Simulation summary

| Crystal | Symmetry | System | Method | Remark | Result | lab value |
|---|---|---|---|---|---|---|
| CS2 | P42/mnm | at 3 GPa | HSE12+SOC | - | calculated direct gap Eg,dir 3.510 eV | - |
| Ba2TlNbO6 | R-3 | +0.8% uniaxial strain along [0001] | r²SCAN | - | calculated direct gap Eg,dir 2.805 eV | - |
| In5P2As3 | I-4m2, tetragonal | - | revPBE0 | doubtful: the k-mesh, or the interpolation on it, may be too coarse | calculated direct gap Eg,dir 1.246 eV | In5P2As3 (alloy, F-43m): band gap = 0.79 eV (film, 77 K, photoluminescence) |
| melilite-type dicalcium magnesium disilicate | - | - | HSE06 | - | calculated direct gap Eg,dir 6.745 eV | - |
| Pb5Hf3Ti2O15 | R3m | at 5 GPa | HSE06 | - | calculated direct gap Eg,dir 3.830 eV | - |
| Rb3NbO4 | I-42m | - | GW (G₀W₀@PBEsol) | - | calculated direct gap Eg,dir 5.100 eV | - |
| HfTe2 (hafnium ditelluride) | I-42d, tetragonal | - | LDA | - | calculated direct gap Eg,dir 1.268 eV | - |
| Cs2GeClBr3 | Immm, orthorhombic | -2% biaxial strain in the (001) plane | HSE06 | - | calculated direct gap Eg,dir 1.766 eV; mh* (harmonic average over directions) 0.176 m₀; E_strained − E_unstrained 4.455 meV/atom; average in-plane normal stress (+ tensile, − compressive) -0.952 GPa | - |
| Sr3Ga2Cu2O5Se2 | I4/mmm, tetragonal | - | HSE06 | - | calculated direct gap Eg,dir 1.097 eV | - |
| RbBrCl2 | R-3m, rhombohedral | - | evGW@r2SCAN | - | calculated direct gap Eg,dir 6.538 eV | - |
| HgN3 | P21/c | at 1.5 GPa | r2SCAN+D4 | - | calculated direct gap Eg,dir 2.827 eV | - |
| GaAs5 | Cc | - | LDA | - | calculated direct gap Eg,dir 0.573 eV | - |
| Rb2KAu3Bi2 intermetallic | R-3m, rhombohedral | +4.5% shear strain between [0001] and [11-20] | TPSSh | - | calculated direct gap Eg,dir 1.539 eV | - |
| SnMgSSe | - | two-dimensional crystal, +2.25% biaxial strain in its plane | HSE06 | - | calculated direct gap Eg,dir 2.173 eV | - |
| Ga6Al2Se5S3 | P3m1, trigonal | at 1 GPa | HSE06+D3 | - | calculated direct gap Eg,dir 2.392 eV | - |
| Zr2Hf2S7Se | Cm | at 2 GPa | mBJ | - | calculated direct gap Eg,dir 0.954 eV | - |
| Mg2Hg2SSe3 | R3m, rhombohedral | +1.5% uniaxial strain along [1-100] | B1WC | - | calculated direct gap Eg,dir 0.851 eV | - |
| CdBe7S5Se3 | P3m1, trigonal | - | HSE06 | - | calculated direct gap Eg,dir 2.945 eV; mh* (harmonic average over directions) 0.663 m₀; median ħω of optical transitions 7.986 eV | - |
| BaTiS4 (barium titanium sulfide) | C2/c, monoclinic | - | LDA | - | calculated direct gap Eg,dir 1.417 eV | - |
| NiZn2O4 (nickel zinc oxide) | Imma, orthorhombic | -2.25% biaxial strain in the (010) plane | HSE06 | doubtful | calculated direct gap Eg,dir 0.954 eV | - |
| Sc6S2Se2Te5 | C2/m, monoclinic | - | M08-SO | - | calculated direct gap Eg,dir 3.683 eV | - |
| Ga4SbAs3 | P6_3mc, hexagonal | on the lattice of Ga4SbP3 | HSE06 | - | calculated direct gap Eg,dir 1.223 eV | GaAs0.75Sb0.25 (alloy, F-43m): band gap = 1.08 eV (film, 300 K, photoemission) |
| Ga2TeSe | P-3m1, trigonal | at 4 GPa | HSE06+D3 | - | calculated direct gap Eg,dir 1.062 eV | GaTe0.5Se0.5 (alloy, monoclinic, C2/m): band gap = 1.8 eV (nanostructure, photoluminescence) |
| SrAg2Se2 (strontium silver selenide) | C2/c, monoclinic | - | HSE06 | - | calculated direct gap Eg,dir 1.571 eV; mh* (harmonic average over directions) 0.554 m₀ | - |
| AsNS2Cl6 | Immm, orthorhombic | on the lattice of SbNS2Cl6 | HSE06+D3 | - | calculated direct gap Eg,dir 2.443 eV; mh* (harmonic average over directions) 1.926 m₀ | - |
| Sn3Cd3SSe5 | P3m1 | - | HSE06 | - | calculated direct gap Eg,dir 1.287 eV | - |
| C6F4I2 | P2_1/c, monoclinic | - | vdW-DF3-opt2 | - | calculated direct gap Eg,dir 2.742 eV | - |
| rhombohedral barium bismuthate | - | -1% uniaxial strain along [0001] | AM05 | - | calculated direct gap Eg,dir 1.271 eV | - |
| InGa2Al2P5 (indium gallium aluminum phosphide) | I-4m2, tetragonal | - | HSE06 | - | calculated direct gap Eg,dir 2.082 eV | - |
| ZnSiO3 (zinc metasilicate) | Ibam, orthorhombic | - | DD-r2SCANH | doubtful: a label or description may not fit the structure that was computed | calculated direct gap Eg,dir 7.953 eV | - |
| Rb2SiH6 | Fm-3m, cubic | -1% biaxial strain in the (111) plane | mTASK | - | calculated direct gap Eg,dir 7.152 eV | - |
| SrLa2HfO6 | R-3 | - | evGW0@PBEsol | - | calculated direct gap Eg,dir 6.213 eV | - |